{"formula": "Mg2ScTaO6", "sg": "R3, No. 146", "xc": "DFT-HSE06", "computed band gap [eV]": 6.11}
{"formula": "Ir3PtGa4", "sg": "P4/mmm, No. 123", "xc": "DFT-HSE06", "energy of formation [eV/atom]": -0.61}
{"formula": "eta-AuSn4", "sg": "Ccce, No. 68", "case": "uniaxial strain ∥ [001]: +1.6%", "xc": "PET-OMat-S (machine-learned potential)", "volume [Å³/atom]": 26.5, "experimental value": "unstrained AuSn4 (Aea2): volume = 24.84 Å³/atom (diffraction)"}
{"formula": "Ti5Mo", "sg": "Cmmm, No. 65", "xc": "PET-OMat-S (machine-learned potential)", "volume [Å³/atom]": 17.0}